Calculated properties

[DFT (PBE)] Zr₂TaC₂N (No. 156), lattice fixed to that of HfZr₂C₂N: computed band gap = 0.00 eV
[DFT (PBEsol)] rock-salt RbCl (No. 225): longitudinal speed of sound in a polycrystal = 3.120 km/s, transverse speed of sound in a polycrystal = 1.713 km/s, elastic Debye temperature = 173.8 K [experimental value: longitudinal speed of sound = 3.068 km/s (rock salt, 300 K, Hill average of single-crystal elastic constants, resonance), transverse speed of sound = 1.643 km/s (rock salt, 295 K, Hill average from single-crystal stiffnesses, ultrasonic pulse), Debye temperature = 165 K (calorimetric, limit T to 0 K)]
[DFT (PBEsol)] half-Heusler NiScSb (remark: without LO-TO splitting): top optical phonon = 247 cm⁻¹
[MACE-MPA-0 (machine-learned potential)] yttrium palladium silicide YPd₂Si₂ (No. 139): energy of formation = -0.96 eV per atom
[DFT (PBE)] Pd (Fm-3m), at 20 GPa: computed band gap = 0.00 eV [experimental value: Pd (Fm-3m) at ambient pressure: band gap = 0 eV (a metal, no gap)]
[DFT (PBEsol)] Mo-Ir compound MoIr₃ (No. 187): density = 19.53 g/cm³, mean distance to the nearest neighbour = 2.694 Å, lattice constant a = 2.737 Å, lattice constant c = 8.813 Å, mean distance from the Ir site to its 12 nearest neighbours = 2.730 Å
[PBE+D3] Ca3NSb (Pm-3m), +2.4% uniaxial strain along [001]: energy relative to the unstrained cell = 4.886 meV/atom, uniaxial stress, positive in tension = 2.805 GPa
[DFT (PBEsol)] fluorite CdF₂, pressurized to 2.5 GPa: lattice constant a = 5.358 Å, density = 6.496 g/cm³, mean distance to the nearest neighbour = 2.320 Å, shortest distance from Cd to its first shell of neighbours = 2.320 Å, longest distance from Cd to its first shell of neighbours = 2.320 Å, change in volume = -2.126 % [experimental value: CdF2 (Fm-3m) at ambient pressure: density = 6.33 g/cm³ (298 K); CdF2 (cF12, Fm-3m) at ambient pressure: a = 5.39 Å]
[DFT (PBE)] TaNbGe2 (P-6m2): density of states within about 0.2 eV of the Fermi level = 0.896 states/eV per atom, mean Fermi velocity = 3.680 10⁵ m/s
[DFT-LDA] Rh-Al compound RhAl₃ (No. 187): bulk modulus = 114 GPa
[GLLB-SC] BaSr3F8 (Pm-3m): computed band gap = 12.16 eV
[LAK] half-Heusler ZnNaAs: energy of formation = -0.41 eV per atom
[r2SCAN meta-GGA] ordered Ga₀.₅In₀.₅N (No. 122): mean electron mass = 0.09 electron masses
[PBEsol+D3(BJ)] ordered Ga₀.₅Al₀.₅As (No. 156): computed smallest direct gap = 0.844 eV
[DFT (PBEsol)] cesium nitride CsN₂ (No. 139): volume = 24.8 Å³ per atom
[PET-OMAD-S (machine-learned potential)] ReSTe (No. 216): shear modulus (Hill average) = 39.17 GPa, Young's modulus (Hill average) = 102.1 GPa, elastic constant C11 = 126.1 GPa, elastic constant C12 = 66.67 GPa, elastic constant C44 = 47.11 GPa, Poisson's ratio (Hill average) = 0.303
[optB88-vdW] CaCN₂ (No. 166): volume = 14.5 Å³ per atom [experimental value: volume = 14.54 Å³/atom (diffraction)]
[DFT (PBEsol)] NiAs-type SnAu, pressurized to 6 GPa: density of states within about 0.2 eV of the Fermi level = 0.313 states/eV per atom, mean Fermi velocity = 11.59 10⁵ m/s, Drude plasma energy (mean over directions) = 7.535 eV, Drude plasma energy (in the basal plane) = 7.755 eV, Drude plasma energy (along c) = 7.073 eV, resistivity times mean free path, ρλ (mean over directions) = 10.53 10⁻¹⁶ Ω m²
[PBE+SOC] molybdenum tantalum carbide MoTaC₂ (No. 164): density of states within about 0.2 eV of the Fermi level = 0.581 states/eV per atom, mean Fermi velocity = 3.811 10⁵ m/s
[r2SCAN meta-GGA] L12 Ni₃Ge, pressurized to 12 GPa: volume = 10.5 Å³ per atom
[HSE06 hybrid DFT] rutile ZnF₂: computed smallest direct gap = 6.072 eV [experimental value: band gap = 7.0 eV]
[GW (G0W0 from PBE)] scandium gallium nitride Sc₂GaN₃ (No. 164): computed band gap = 1.78 eV
[DFT (PBEsol)] ordered Mg₀.₅Cd₀.₅Se (No. 166): elastic constant C33 = 113.1 GPa, elastic constant C44 = 35.90 GPa, Poisson's ratio (Hill average) = 0.274, longitudinal speed of sound in a polycrystal = 4.507 km/s, transverse speed of sound in a polycrystal = 2.516 km/s, elastic Debye temperature = 300.4 K
[HSE06@PBE] hieratite (K₂SiF₆), pressurized to 9 GPa: computed band gap = 11.10 eV [experimental value: K2SiF6 (Fm-3m) at ambient pressure: optical gap = 9.6 eV (powder, 7.3 K, exciton peak in synchrotron VUV luminescence excitation spectrum)]